Within SOGGA, LaNiAl [C2/m] (applied [010]–[100] shear of +3.38%) is found to have a theoretical energy band gap of 0.00 eV. In experiments on unstrained LaNiAl (phase not stated), the band gap is 0 eV (a metal, no gap).
Within r2SCAN+rVV10, Co<sub>4</sub>RhNi [P-6m2] (remark: without LO-TO splitting) is found to have a highest phonon wavenumber at q = 0 (without LO–TO splitting) of 310 cm-1.
Within GGA-PBEsol, TiAg<sub>6</sub>Al<sub>5</sub> [Cmmm] is found to have a N(E) within ~0.4 eV of E<sub>F</sub> of 0.447 states/eV per atom.
Within r2SCAN+D3(BJ), CO<sub>2</sub>-III [Cmce] (under an applied pressure of 0.5 GPa) is found to have a cell volume per atom of 13.3 Å^3/atom. Experimentally, CO2 (Pa-3) at ambient pressure has a volume of 14.82 Å³/atom (150 K, diffraction).
Within vdW-DF, ZnAl<sub>4</sub>As<sub>4</sub>S [R3m] (remark: doubtful: it includes the strain energy of another functional's geometry) is found to have a ΔH<sub>f</sub> of -0.68 eV per atom.
MgCrRh<sub>2</sub> [P4/mmm] was studied in HSE06 hybrid DFT, where its N(E) within ~0.2 eV of E<sub>F</sub> equals 0.431 states/eV per atom, its spin polarization ratio near the Fermi energy equals 50.81 %, its Hill-averaged shear modulus G<sub>H</sub> equals 74.09 GPa, its Hill Young's modulus E<sub>H</sub> equals 189.3 GPa, its C<sub>11</sub> equals 215.7 GPa and its C<sub>12</sub> equals 107.5 GPa.
MgMn<sub>2</sub>NbO<sub>6</sub> [P1] was studied in CHGNet 0.3.0 (machine-learned potential) (remark: without LO-TO splitting), where its highest phonon wavenumber at q = 0 (without LO–TO splitting) equals 645 cm-1.
Sn2Ta2O7 [C2/m] (+3% biaxial strain in the (001) plane, other dimensions held) was studied in DFT-LDA, where its theoretical energy band gap equals 2.05 eV.
Within r2SCAN meta-GGA, NbRh2 [Fd-3m] is found to have a N(E) within ~0.2 eV of E<sub>F</sub> of 1.398 states/eV per atom, a Hill-averaged shear modulus G<sub>H</sub> of 103.8 GPa, a Hill Young's modulus E<sub>H</sub> of 274.1 GPa, a C<sub>11</sub> of 359.6 GPa, a C<sub>12</sub> of 201.9 GPa and a C<sub>44</sub> of 124.8 GPa.
Na<sub>2</sub>MnS<sub>2</sub> [Ibam] was studied in PET-OMat-S (machine-learned potential) (remark: not the ground state), where its ΔH<sub>f</sub> equals -0.91 eV per atom.
V<sub>5</sub>Ir [Cmmm] was studied in r2SCAN meta-GGA, where its N(E) within ~0.2 eV of E<sub>F</sub> equals 0.736 states/eV per atom.
In<sub>2</sub>BN<sub>2</sub>Sb [P3m1] was studied in MN15-L, where its N(E) within ~0.4 eV of E<sub>F</sub> equals 0.122 states/eV per atom.